First-principles data

NaBiO2 [C2/c] | r2SCAN | mean atomic volume 15.5 Å³/atom; vs expt.: volume = 15.60 Å³/atom (diffraction)
CoAl<sub>2</sub> [Fm-3m] | PBEsol | mean atomic volume 14.7 Å³/atom
ScFeCo<sub>4</sub>Al<sub>2</sub> [I4<sub>1</sub>/amd] | PBEsol | mean atomic volume 11.9 Å³/atom
Cr<sub>3</sub>Rh<sub>2</sub>O<sub>12</sub> [Pbcn] | r2SCAN+U | mean atomic volume 12.0 Å³/atom
HgS [P6<sub>3</sub>/mmc] | r2SCAN+D4 | mean atomic volume 25.5 Å³/atom; vs expt.: HgS (F-43m): volume = 25.05 Å³/atom (diffraction)
BaAl2Sb2O7 [R32] | r2SCAN+rVV10 | mean atomic volume 16.9 Å³/atom
Pb4Sn2TaSbO13 [C2] | r2SCANh | mean atomic volume 14.1 Å³/atom
Ta<sub>2</sub>O<sub>5</sub> [C2] | r2SCANh | mean atomic volume 11.1 Å³/atom; vs expt.: Ta2O5 (Pmmm): volume = 12.73 Å³/atom (diffraction)
Re<sub>3</sub>N [P-6m2] | r2SCAN | mean atomic volume 12.2 Å³/atom
SnGeSi4 [R-3m] | r2SCAN | mean atomic volume 22.8 Å³/atom
ordered InSe<sub>0.5</sub>S<sub>0.5</sub> [P2<sub>1</sub>2<sub>1</sub>2<sub>1</sub>] | r2SCAN+rVV10 | mean atomic volume 25.4 Å³/atom
PtRhTe<sub>3</sub> [P6<sub>3</sub>mc] | r2SCAN+D3 | mean atomic volume 22.7 Å³/atom
ZrNiAl2 [Cmcm] | r2SCAN+rVV10 | mean atomic volume 15.5 Å³/atom
MnCN<sub>2</sub> [R-3m] | r2SCAN | mean atomic volume 11.4 Å³/atom
MnTi<sub>2</sub>O<sub>5</sub> [Cc] | r2SCAN+U | mean atomic volume 10.9 Å³/atom
Li<sub>2</sub>Hf<sub>3</sub>N<sub>4</sub> [R-3m] | r2SCAN | mean atomic volume 10.6 Å³/atom
ReRuB<sub>4</sub> [P-6m2] | r2SCAN | mean atomic volume 8.9 Å³/atom
ordered Zr<sub>0.5</sub>Ti<sub>0.5</sub>N [I4<sub>1</sub>/amd] | r2SCAN | mean atomic volume 10.9 Å³/atom
Ca<sub>6</sub>CBi<sub>2</sub>O [Fm-3m] | r2SCAN | mean atomic volume 23.9 Å³/atom
Mg<sub>2</sub>PtSi [P6<sub>3</sub>/mmc] | HSE06+D3 | mean atomic volume 15.9 Å³/atom; vs expt.: volume = 16.73 Å³/atom (diffraction)
Bi<sub>2</sub>PtAuO<sub>7</sub> [Imma] | r2SCAN | mean atomic volume 13.2 Å³/atom
L12 MnPt<sub>3</sub> [Pm-3m] | r2SCAN | mean atomic volume 14.9 Å³/atom; vs expt.: volume = 14.83 Å³/atom (diffraction)
K<sub>2</sub>CuVSe<sub>2</sub>S<sub>2</sub> [Fdd2] | r2SCAN | mean atomic volume 26.5 Å³/atom
KBaPb2Hf2TiTaS12 [P-1] | r2SCAN | mean atomic volume 23.4 Å³/atom
Co8Ir [I4/mmm] | r2SCAN | mean atomic volume 11.4 Å³/atom
Li<sub>2</sub>Mn(CO<sub>3</sub>)F<sub>2</sub> [Pbam] | r2SCAN | mean atomic volume 9.8 Å³/atom
CsReO<sub>4</sub> [P2<sub>1</sub>3] | PBE0 | mean atomic volume 24.5 Å³/atom
CuMnTe<sub>2</sub> [I-42d] | r2SCAN | mean atomic volume 27.8 Å³/atom
CdInPS [Pmn21] | HSE06 | mean atomic volume 25.6 Å³/atom
CuScOSe [P4/nmm] | r2SCAN | mean atomic volume 14.7 Å³/atom
TiCu<sub>3</sub>Si [P4/nmm] | r2SCAN | mean atomic volume 12.8 Å³/atom
V<sub>6</sub>MnFe<sub>3</sub> [R-3m] | r2SCAN | mean atomic volume 12.5 Å³/atom